First-principles data

CrPdO2 [R-3m] by r2SCAN0 -> cell parameter a 2.925 Å, length of lattice vector c 17.943 Å; vs measured: a = 2.923, c = 18.093 Å (delafossite, 300 K, hexagonal setting, synchrotron X-ray powder diffraction)
tetragonal sodium tetrathioantimonate by OFR2 -> calculated E_gap 2.07 eV
CoSc2 [I4/mcm] by PBE -> formation energy per atom -0.26 eV atom⁻¹; vs measured: formation enthalpy = -0.277 eV per atom (give or take 0.02, by direct synthesis calorimetry)
α-BIBO [C2] by LAK, Reuss's bound, as under hydrostatic pressure -> B_0 34 GPa; vs measured: bulk modulus = 38 GPa (high-pressure powder XRD)
Ba2B6O13H4 [P21], using the r²SCAN-relaxed structure by DD-r2SCANH with spin-orbit coupling -> calculated minimum direct band gap 9.37 eV
permingeatite (Cu3SbSe4) by MS2 -> cell parameter a 5.649 Å, length of lattice vector c 11.228 Å; vs measured: a = 5.654, c = 11.256 Å (tetragonal)
DyCuGe [P63mc] by r2SCAN0 -> average volume per atom 18.7 Å³ per atom
CuAlTe2 [I-42d] by r2SCAN+rVV10 -> cohesive energy 3.62 eV atom⁻¹